DFT results

Formula	Symmetry	Case	experimental value	Theory	Remark	Calculated band-gap energy [eV]
lithium magnesium osmium hydride LiMg<sub>2</sub>OsH<sub>5</sub>	#129	-	-	r²SCAN	-	1.17
BBO (BaB<sub>2</sub>O<sub>4</sub>)	#19	start: r²SCAN	BaB2O4 (β, R3c): band gap = 6.2 eV	GW (G0W0@r²SCAN)	-	8.11
lutetium osmium silicide LuOs<sub>2</sub>Si<sub>2</sub>	#139	-	-	PBEsol	-	0.00
BCsF<sub>6</sub>	#119	-	-	r²SCAN	-	2.72
sodium yttrium iodide NaY<sub>2</sub>I<sub>6</sub>	#149	-	-	HSE06	-	0.62
Hg3Cl2	Pa-3	-	-	HSE06	-	3.18
Br<sub>2</sub>HfI	#12	-	-	HSEsol	-	1.01
LuO<sub>6</sub>Pb<sub>2</sub>Sb	#146	-	-	r²SCAN	-	3.48
Mn2(CO3)(SeO3)	Pmn21	-	-	r²SCAN+U	-	4.33
samarium nitride (SmN)	#225	-	SmN (Fm-3m): optical gap = 1.3 eV (give or take 0.1, at an unstated temperature, by optical reflection and transmission, on a polycrystalline film)	r²SCAN	4f levels left out	0.21
potassium cyanamide (K<sub>2</sub>CN<sub>2</sub>)	#12	-	-	HSE06	-	4.61
RbBa2CuC6	P-6m2	-	-	HSE06	-	3.47
magnesium rhodium arsenide MgRh<sub>2</sub>As	#225	-	-	r²SCAN+rVV10	-	0.00
silver vanadium sulfide AgV<sub>3</sub>S<sub>6</sub>	#2	-	-	r²SCAN	-	0.00
sodium neodymium telluride NaNdTe<sub>2</sub>	#141	-	-	HSE06	4f levels left out	1.58
Ba2OTe	I4/mcm	-	Ba2OTe (P4/nmm): optical gap = 2.93 eV (for light polarised perpendicular to c, at an unstated temperature, by optical absorption, on a thin flake of a single crystal)	r²SCAN+rVV10	-	0.56
BeGeN<sub>2</sub>	#26	-	band gap = 4.9 eV (powder, diffuse reflectance)	HSE06	-	4.86
BaSr2S3	P63/mmc	-	-	HSE06	-	3.20
zinc thioaluminate (ZnAl<sub>2</sub>S<sub>4</sub>)	#160	-	ZnAl2S4 (layered hexagonal): band gap = 4.36 eV	HSE06	-	0.85
Mg<sub>3</sub>PoS<sub>2</sub>	#36	-	-	DD-RSH-CAM with spin-orbit coupling	-	3.10
lithium manganese platinum germanide LiMnPtGe	#216	-	-	r²SCAN	-	0.00
O<sub>23</sub>Se<sub>11</sub>Sr	#6	-	-	HSE06	-	4.43
Rb2LiVS4	Fddd	-	-	PBE	-	1.60
indium(I) iodide (InI)	#225	-	-	HSE06	-	1.73
cesium lithium gallium fluoride Cs<sub>2</sub>LiGaF<sub>6</sub>	#164	-	-	HSE06	-	8.62
strontium aluminum tin hydride SrAlSnH	#129	-	-	HSE06	-	0.00
cesium thallium iodide Cs<sub>2</sub>Tl<sub>3</sub>I<sub>7</sub>	#38	-	-	HSE06	-	1.02
trirubidium heptaphosphide (Rb<sub>3</sub>P<sub>7</sub>)	#76	-	-	HSE06	-	3.03
lead tungsten oxide Pb<sub>3</sub>WO<sub>6</sub>	#14	-	-	HSE06	-	2.62
CuNiTe2O8	P21/c	-	-	HSE06	-	2.66
cesium cobalt iron oxide Cs<sub>3</sub>CoFeO<sub>5</sub>	#11	-	-	r²SCAN+U	-	0.97
strontium lutetium silver telluride SrLuAgTe<sub>3</sub>	#63	-	-	HSE06	-	1.50